Calculated properties

Formula; Symmetry; Case; Method; Remark; Result; expt.
Hf2ZrSiC4; #160; lattice parameters set to ZrNb2SiC4 values; optPBE-vdW; -; average DOS within approximately ±0.2 eV of the Fermi level 0.164 states/eV per atom; -
Mg2CaS3; #12; -; HSE06 hybrid DFT; -; formation energy per atom -1.81 eV atom⁻¹; -
ordered Mg0.5Zn1.5PbTe3; #25; -; DFT (PBEsol); -; lowest ω_opt(Γ) (< 0 if imaginary) -26.29 cm^-1; -
Ni9Mn2Sb; #123; -; r2SCAN meta-GGA; -; "average DOS within approximately ±0.4 eV of the Fermi level 0.593 states/eV per atom; spin polarisation near the Fermi level -26.75 %; largest local spin magnetic moment μ_spin 3.596 μB"; -
Ag3RbI6; #65; at 3 GPa; r2SCAN meta-GGA; -; "a 10.32 angstrom; unit cell dimension b 15.53 angstrom; unit-cell edge length c 4.204 angstrom; ρ_calc 5.768 g cm⁻³; mean nearest-neighbour (NN) spacing 2.832 angstrom; distance from silver to the closest atom in its first coordination shell 2.732 angstrom"; -
CrFrS2; #166; parallel spin configuration; DFT (PBEsol); -; largest local spin magnetic moment μ_spin 2.750 μB; -
TaMnGaC; P-6m2; -; PET-OMat-S (machine-learned potential); -; lowest ω_opt(Γ) (< 0 if imaginary) 67.67 cm^-1; -
SnPAs2; #160; -; r²SCAN+rVV10; -; "average DOS within approximately ±0.2 eV of the Fermi level 0.339 states/eV per atom; average Fermi velocity 6.504 10⁵ m/s; arithmetic mean of the Voigt and Reuss shear moduli 14.28 GPa; isotropic Young's modulus in the Voigt–Reuss–Hill (VRH) scheme 37.79 GPa; elastic stiffness constant C11 92.67 GPa; elastic stiffness constant C12 32.98 GPa"; -
indium monoarsenide; #63; -; r2SCAN meta-GGA; -; average DOS within approximately ±0.4 eV of the Fermi level 0.361 states/eV per atom; -
Sn5Co2Y4; #12; -; DFT (PBEsol); without LO-TO splitting; maximum zone-center phonon frequency (no LO-TO splitting) 256 cm^-1; -
FeLa2BaO6; #148; -; DFT-LDA; -; largest local spin magnetic moment μ_spin 1.647 μB; -
CuGeS3; #11; -; DFT-LDA; -; calculated band gap Eg 0.00 eV; -
Zr5TaGe4; P4/m; +2% biaxial strain in the (001) plane; GAM; -; volume per atom 19.1 Å³ per atom; -
CdZn3O4; R-3m; +2% biaxial strain in the (0001) plane; LDA (VWN); -; calculated band gap Eg 0.21 eV; CdZn3O4 (alloy, P63mc): band gap = 2.46 eV (film, near-band-edge luminescence)
body-centered cubic aluminium; -; at 2.5 GPa; r2SCAN meta-GGA; -; calculated band gap Eg 0.00 eV; Al (Fm-3m) at ambient pressure: band gap = 0 eV (a metal, no gap)
Cu3Au-type Ir3Ta; -; -; MACE-MPA-0 (machine-learned potential); -; volume per atom 15.1 Å³ per atom; volume = 14.67 Å³/atom (diffraction)
Mn2Hf2CSi2; I4/mmm; spins ferromagnetic; HSE06 hybrid DFT; -; net magnetic moment μ 0.47 Bohr magnetons per atom; -
Al2CuCo3; #156; at 6 GPa; optB86b-vdW; -; "average DOS within approximately ±0.2 eV of the Fermi level 0.925 states/eV per atom; spin polarisation near the Fermi level -24.40 %; largest local spin magnetic moment μ_spin 1.070 μB"; -
W5Nb3; #229; -2.4% (001) biaxial strain; HSE06 hybrid DFT; -; "average DOS within approximately ±0.2 eV of the Fermi level 0.391 states/eV per atom; energy difference ΔE with respect to the unstrained lattice 27.06 meV/atom; mean biaxial stress (tension positive) -11.97 GPa"; -
Sc2TiP3; P-3m1; -; TM; doubtful: it includes the strain energy of another functional's geometry; formation energy per atom -1.41 eV atom⁻¹; -
C2Br3N; #36; at 3 GPa; TASK; -; CBM effective mass 1.23 m_0; -
ordered LaMg2.5Zn1.5; #5; lattice parameters set to La2Zn3Ag5 values; optB88-vdW; -; average DOS within approximately ±0.2 eV of the Fermi level 0.704 states/eV per atom; -
Ni4W; #87; -3% (110) biaxial strain; DFT (PBEsol); -; calculated band gap Eg 0.00 eV; -
SnZn7; #225; -; SCAN; -; average DOS within approximately ±0.2 eV of the Fermi level 0.287 states/eV per atom; -